Calculated properties

HISS run on ScPb intermetallic (Cmcm) (remark: without LO-TO splitting) finished: highest Γ-point phonon frequency = 214 cm-1
MACE-MPA-0 (machine-learned potential) run on CaZrCo2 intermetallic (P4/mmm) finished: atomic volume = 18 Å³ per atom
SevenNet-l3i5 (machine-learned potential) run on Y3GeSe2 (C2/m) finished: maximum zone-centre vibrational frequency of the computational cell = 216.5 cm-1
DFT-PBEsol run on WMoCuAl9 intermetallic (P312) finished: N(E) within ~0.4 eV of EF = 0.475 states/eV per atom
PET-MAD-S 1.6 (machine-learned potential) run on ordered Zn0.2Cd0.8S0.2Se0.8 (Imm2) finished: atomic volume = 27 Å³ per atom
PET-MAD-S 1.6 (machine-learned potential) run on ordered HfZrGe0.5Si0.5 (C2) finished: atomic volume = 19 Å³ per atom
DFT-HSE06 run on La2Sc2Sn2N (lanthanum scandium tin nitride) (I4/mmm) finished: N(E) within ~0.2 eV of EF = 0.613 states/eV per atom, Voigt–Reuss–Hill shear modulus = 50.97 GPa, modulus of elasticity (Hill average) = 125.6 GPa, single-crystal elastic constant C11 = 148.6 GPa, single-crystal elastic constant C12 = 64.06 GPa, single-crystal elastic constant C13 = 32.47 GPa
HISS+SOC run on WPt2Cu intermetallic (P4/mmm), (100) plane strained biaxially by -0.75% finished: atomic volume = 14 Å³ per atom
DFT-PBEsol run on Ag2Sb (silver antimonide) (C2/c) finished: electrical resistivity at 300 K = 43 μΩ cm
DFT-HSE06 run on CrFe2I6 (chromium iron iodide) (C2/m) finished: total magnetic moment per atom = 1.3 μB/atom
DFT-PBEsol run on TaW2MoP4 (tantalum tungsten molybdenum phosphide) (Amm2) finished: elastic Debye temperature θD = 491.4 K
DFT-PBEsol run on ZnGeO3 (R-3c) finished: bulk modulus B0 = 122 GPa
DFT-PBEsol run on CaBiAlO4 (calcium bismuth aluminum oxide) (C2/m) finished: maximum zone-centre vibrational frequency of the computational cell = 757.5 cm-1
DFT (LDA) run on Hf2PtS4Se2 (P3m1) (remark: doubtful: it includes the strain energy of another functional's geometry) finished: formation energy per atom = -1.2 eV atom⁻¹
DFT-PBEsol run on ordered K0.4Li0.6I (C2/m), +5.4% shear, axes [001] and [010] finished: computed band-gap energy = 3.8 eV
DFT-r2SCAN run on GaAl2BN4 (I-42m), (001) plane strained biaxially by -2% finished: cell length a = 4.160 angstrom, length of lattice vector c = 8.459 angstrom, density ρ = 4.322 g/cm3, mean nearest-neighbor separation = 1.714 angstrom, shortest N–neighbor distance in the first coordination shell = 1.608 angstrom, maximum distance from N to its first-shell neighbors = 1.608 angstrom
optPBE-vdW run on CuAsSe (P-3m1) finished: atomic volume = 23 Å³ per atom [measured: CuAsSe (Pbcn): volume = 21.29 Å³/atom (diffraction)]
MACE-MPA-0 (machine-learned potential) run on Y3GaAl2N6 (yttrium gallium aluminum nitride) (P3m1) finished: formation energy per atom = -1.1 eV atom⁻¹
DFT-HSE06 run on InFeB2O6 (R-3), +1% strain applied along the [11-20] axis (remark: not the ground state) finished: largest local magnetic moment (spin contribution) = 4.246 μ_B, energy relative to the unstrained structure = 0.836 meV atom⁻¹, stress along the uniaxial loading direction (positive for tension) = 2.767 GPa
DFT-r2SCAN run on VMoSi3Ge (Cm), (100) plane strained biaxially by +1.5% finished: cell length a = 8.470 angstrom, unit-cell parameter b = 3.248 angstrom, length of lattice vector c = 6.487 angstrom, density ρ = 6.112 g/cm3, mean nearest-neighbor separation = 2.580 angstrom, shortest V–neighbor distance in the first coordination shell = 2.594 angstrom
DFT-PBEsol run on Si2Se3S (Fmm2) finished: density ρ = 4.594 g/cm3, mean nearest-neighbor separation = 2.431 angstrom, cell length a = 6.389 angstrom, unit-cell parameter b = 8.288 angstrom, length of lattice vector c = 8.878 angstrom, Si-site bond length averaged over the 8 nearest neighbours = 2.857 angstrom
rVV10 run on antiperovskite Co3MgC finished: N(E) within ~0.4 eV of EF = 0.882 states/eV per atom, spin polarization near EF = -24.28 %, largest local magnetic moment (spin contribution) = 0.407 μ_B
DFT-r2SCAN run on Rb2LiYCl6 (Fm-3m) finished: computed direct band gap = 5.506 eV
DFT-r2SCAN run on Ba2GeSe4 (P2_1/m) finished: cell length a = 7.106 angstrom, unit-cell parameter b = 7.142 angstrom, length of lattice vector c = 9.201 angstrom, density ρ = 4.982 g/cm3, mean nearest-neighbor separation = 2.618 angstrom, β (conventional cell) = 108.8 degrees [measured: a = 6.996, b = 7.094, c = 9.174 Å (diffraction structure determination, on the paper's own axes)]
SevenNet-l3i5 (machine-learned potential) run on TiOsAl2 intermetallic (F-43m) finished: atomic volume = 14 Å³ per atom
DFT-PBEsol run on Hg2SnSiBi4 (I-4) finished: atomic volume = 36 Å³ per atom
WC run on CaAg2Te2 (P-3m1) finished: atomic volume = 26 Å³ per atom
DFT-r2SCAN run on ordered Hf0.5Zr1.5CN (Cmmm) finished: electron-phonon coupling constant λ = 0.481, electron MFP at 300 K = 8.866 nm
PET-OMat-S (machine-learned potential) run on Ga3Al3P2Sb4 (P3m1), uniaxial [11-20] strain of +1.5%, laterally clamped finished: energy relative to the unstrained structure = 1.641 meV atom⁻¹, stress along the uniaxial loading direction (positive for tension) = 1.323 GPa
rVV10 run on Hf2ZrSe2Te4 (P3m1), +1.6% strain applied along the [11-20] axis (remark: without LO-TO splitting) finished: highest Γ-point phonon frequency = 219 cm-1
DFT-HSE06 run on AlNbO4 (F-43m) finished: computed direct band gap = 6.600 eV
DFT-PBEsol run on AgAuAs2O4 (Pm) finished: formation energy per atom = -0.7 eV atom⁻¹